GGA-PBE run on Fe3AuAlB7 (Pm) (remark: doubtful: it includes the strain energy of another functional's geometry) finished: ΔHf = -0.01 eV atom⁻¹
GGA-PBEsol run on tetragonal ThP2 (P4/nmm) finished: density of states within about 0.2 eV of the Fermi energy = 0.433 states/eV per atom
SevenNet-l3i5 (machine-learned potential) run on tetragonal Ba2TiVO6 (P4/mmm) finished: C44 = 96.97 GPa, Poisson's ratio νH in the Hill approximation = 0.306, speed of sound (longitudinal, polycrystalline) = 6.380 km s⁻¹, vt (polycrystal) = 3.373 km s⁻¹, Debye temperature from elastic constants = 477.7 K
optB88-vdW run on berndtite (SnS2) (P-3m1) finished: B0 = 38 GPa [experimental value: bulk modulus = 29 GPa (berndtite, single crystal, linear P-V fit to 5 GPa, static compression)]
r²SCAN+D4 run on tetragonal AuTlSe2 (I-4m2) finished: average volume per atom = 25.4 Å3/atom
SevenNet-l3i5+D3(BJ) (machine-learned potential) run on tetragonal GdOBr (P4/nmm) finished: wavenumber of the lowest-lying optical phonon at the Brillouin zone centre (negative if imaginary) = 71.25 cm-1
GGA-PBEsol run on tetragonal Na2NiO2 (I4/mmm) (remark: not the ground state) finished: magnetic moment per atom = 0.40 μB/atom
GGA-PBE run on W3MoSe5Te3 (Pm), +1.8% shear strain between [010] and [001] (remark: doubtful) finished: hole effective mass (harmonic mean over directions) = 0.622 m_e
GGA-PBE run on rhombohedral Cu3AsS3 (R3c) (remark: doubtful: it includes the strain energy of another functional's geometry) finished: ΔHf = -0.14 eV atom⁻¹ [experimental value: Cu3AsS3 (phase not stated): formation enthalpy = -163.9 kJ/mol, or -0.2427 eV/atom (298 K, EMF)]
r²SCAN run on hexagonal MoNbSe4 (P-6m2) finished: density of states within about 0.2 eV of the Fermi energy = 0.440 states/eV per atom
LDA run on tetragonal Sr2InTaO6 (I4/m), constrained to the Sr2GaTaO6 lattice finished: theoretical electronic band gap = 4.63 eV [experimental value: unstrained Sr2InTaO6 (P21/c): band gap = 3.84 eV (powder, diffuse reflectance)]
GGA-PBE run on ScTe2Sb3Se (R3m) finished: average volume per atom = 29.4 Å3/atom
PET-OMat-S (machine-learned potential) run on orthorhombic Nb2Ti3N5 (Immm) finished: ΔHf = -1.44 eV atom⁻¹
GGA-PBE run on TaN (P63/mmc), -0.5% biaxial strain in the (11-20) plane finished: average volume per atom = 10.7 Å3/atom [experimental value: unstrained TaN (P63/mmc): volume = 9.89 Å³/atom (diffraction)]
r²SCAN run on D022-TiGa3 finished: average volume per atom = 15.5 Å3/atom [experimental value: volume = 15.75 Å³/atom (diffraction)]
PBE+D3 run on BaCd2Sb2 (Cmc21) finished: average volume per atom = 32.8 Å3/atom
GGA-PBE run on orthorhombic WS2 (Pnma) finished: density of states within about 0.4 eV of the Fermi energy = 0.543 states/eV per atom
PET-OMAD-S (machine-learned potential) run on orthorhombic Ti2Nb2CN3 (Pmmm) finished: wavenumber of the lowest-lying optical phonon at the Brillouin zone centre (negative if imaginary) = 141.8 cm-1
GGA-PBEsol run on tetragonal SrSc2ZrO6 (P4/mmm), pressure: 3 GPa finished: unit-cell edge length a = 3.891 Å, cell parameter along the c axis = 8.050 Å, crystal density = 4.970 g/cc, mean NN distance = 2.112 Å, avg. NN distance at the Zr site (12 neighbors) = 2.591 Å
GGA-PBE run on monoclinic GeSi2N4 (Cc), (010) plane strained biaxially by -1% finished: energy difference ΔE with respect to the unstrained lattice = 3.498 meV per atom, ⟨σ∥⟩ (tension positive) = -4.928 GPa
LCBOP (force field) run on C, ultrathin sheet, ε_biax = +3.2% in plane finished: energy difference ΔE with respect to the unstrained lattice = 59.68 meV per atom, mean in-plane stress (σxx + σyy)/2 (negative in compression) = 10.37 N/m
PET-OMat-S (machine-learned potential) run on cubic Zr3TiN4 (Pm-3m) finished: Hill shear modulus = 130.0 GPa, Young's modulus E in the Hill approximation = 330.4 GPa, C11 = 484.4 GPa, C12 = 118.0 GPa, C44 = 103.0 GPa, Poisson's ratio νH in the Hill approximation = 0.271
GGA-PBE run on Co5Ag6Au (P3m1), on the lattice of Co5Ag6Cu finished: magnetic moment per atom = 0.74 μB/atom
WC run on Na2TaNbO6 (Fm-3m) finished: average volume per atom = 12.3 Å3/atom